Calculated properties

| formula | space group | case | method | remark | result | experiment |
|---|---|---|---|---|---|---|
| cristobalite-type germanium oxide | P41212 | -1% biaxial strain in the (100) plane | MACE-MPA-0 (machine-learned potential) | - | strain-induced change in total energy 0.481 meV/atom; average in-plane normal stress (+ tensile, − compressive) -0.486 GPa | - |
| In2Ga2S3Se | R3m | - | rVV10 | - | C13 14.20 GPa; C33 42.17 GPa; C44 9.10 GPa; ν_VRH 0.282 | - |
| ThNF | R-3m | +0.75% biaxial strain in the (0001) plane | DD-RSH-CAM | - | theoretical Eg^dir 4.251 eV | unstrained ThNF (R-3m): band gap = 3.0 eV (approximate experimental value) |
| Sn3Si7 | I-4m2 | +1.5% uniaxial strain along [110] | HSE06 | - | volume per atom 24.1 A^3/atom | - |
| Ag2HfAs2 | P-3m1 | - | PET-OMat-S (machine-learned potential) | - | C44 50.21 GPa; ν_VRH 0.321; longitudinal sound velocity vl (polycrystalline) 3.966 km s⁻¹; vt (polycrystal) 2.037 km s⁻¹; θD from elastic constants 249.0 K | - |
| ScCu2YO4 | P-3m1 | on the lattice of ScCu2InO4 | HSE06 | - | theoretical band gap Eg 3.71 eV | - |
| Si4C3Ge | P-43m | at 4 GPa | r2SCAN | - | unit-cell edge length a 4.624 Å; mass per unit volume 3.712 g/cm3; average nearest-neighbor distance 1.979 Å; shortest center-to-vertex distance in the C coordination polyhedron 1.950 Å; maximum first-shell bond length around carbon 1.950 Å; relative volume variation -2.295 % | - |
| MgRhZn | Amm2 | +2% biaxial strain in the (100) plane | HSE06 | - | DOS near EF (about ±0.2 eV) 0.213 states/eV per atom; strain-induced change in total energy 8.235 meV/atom; average in-plane normal stress (+ tensile, − compressive) 4.130 GPa | - |
| Li4OBr2 | I4/mmm | +2.25% uniaxial strain along [110], other dimensions held | PET-MAD-S 1.6 (machine-learned potential) | without LO-TO splitting | ω_max(Γ) 539 cm^-1 | - |
| SrAuAl3 | I4mm | - | HSE06 | - | DOS near EF (about ±0.2 eV) 0.336 states/eV per atom | - |
| Ba2MgPd | R3m | - | SG4 | - | DOS near EF (about ±0.2 eV) 0.697 states/eV per atom; Fermi velocity averaged over the Fermi surface 3.333 10⁵ m/s | - |
| BeGaAlSe4 | I-4 | +1.6% biaxial strain in the (001) plane | PET-OMAD-S (machine-learned potential) | without LO-TO splitting | ω_max(Γ) 488 cm^-1 | - |
| Cd2Sn2P3Sb | C2 | - | AM05 | doubtful: the gap is so narrow that the bands may be crossed or inverted | theoretical Eg^dir 0.060 eV | - |
| dizinc titanate | P-3m1 | - | HSE06 | - | lowest q = 0 optical phonon frequency ν_opt (minus sign if imaginary) -69.07 cm^-1 | - |
| BaAuO4 | P-1 | - | HSE06 | - | mass per unit volume 6.787 g/cm3; average nearest-neighbor distance 1.846 Å; unit-cell edge length a 4.881 Å; unit-cell parameter b 6.046 Å; c lattice constant 6.737 Å; mean distance between the gold site and the 4 closest atoms 2.001 Å | - |
| Hf4Ta2Nb2SiGe3 | C2 | - | OFR2 | doubtful: it includes the strain energy of another functional's geometry | mixing enthalpy with respect to Immm Hf2TaNbGe2 and Immm Hf2TaNbSi2 -0.43 meV/atom | - |
| Hg4CdSeTe4 | R3m | +2.4% shear strain between [11-20] and [0001] | r2SCAN | - | strain-induced change in total energy 0.694 meV/atom; shear stress component 0.273 GPa | - |
| CrPt2 | Immm | - | PBEsol | not the ground state; doubtful | heat of formation -0.21 eV per atom | - |
| Ca2LaSe3 | C2/m | - | PBEsol | - | theoretical band gap Eg 0.00 eV | - |
| Li2O | Fm-3m | +0.8% biaxial strain in the (110) plane | r2SCAN+D3(BJ)-ATM | - | static dielectric constant κ 6.9 | unstrained Li2O (Fm-3m): static permittivity = 6 (at 7-15 GHz, before irradiation, microwave cavity perturbation) |
| YMo2B6 | P6/mmm | - | PBEsol | - | volume per atom 9.4 A^3/atom | - |
| NaTlFe2S4 | C2 | - | optB86b-vdW+U | - | electron effective mass 1.35 m0 | - |
| MgBiO3 | R-3 | +2% biaxial strain in the (10-10) plane | HSE06 | without LO-TO splitting | ω_max(Γ) 595 cm^-1 | - |
| CsRbAg2S2 | P4mm | - | PET-MAD-S 1.6 (machine-learned potential) | - | lowest q = 0 optical phonon frequency ν_opt (minus sign if imaginary) 51.61 cm^-1 | - |
| BaNi3Cu2 | P6/mmm | - | HSE06 | - | theoretical band gap Eg 0.00 eV | - |
| CdZnS2 | R3m | -0.8% uniaxial strain along [0001] | r2SCAN0 | - | theoretical band gap Eg 3.43 eV | - |
| Sr3Lu4O9 | R32 | - | PBEsol | - | electron effective mass 0.41 m0 | - |
| HfVB4 | Pmmm | 1 + 1 superlattice | LDA | - | heat of formation -0.87 eV per atom | - |
| Ga5N3O3 | Pmm2 | - | r2SCAN | - | mass per unit volume 5.373 g/cm3; average nearest-neighbor distance 1.866 Å; unit-cell edge length a 3.161 Å; unit-cell parameter b 9.536 Å; c lattice constant 4.497 Å; average distance from Ga to its 4 nearest neighbors 1.911 Å | - |
| Mn2RuSi | F-43m | - | HISS | - | volume per atom 13.6 A^3/atom | - |
| Cd4PbS5 | I4/mmm | - | MS1 | - | DOS near EF (about ±0.2 eV) 0.056 states/eV per atom | - |
| Sn3Pb5O12 | P1 | +0.5% biaxial strain in the (001) plane | PBEsol | - | strain-induced change in total energy 0.391 meV/atom; average in-plane normal stress (+ tensile, − compressive) 0.846 GPa | - |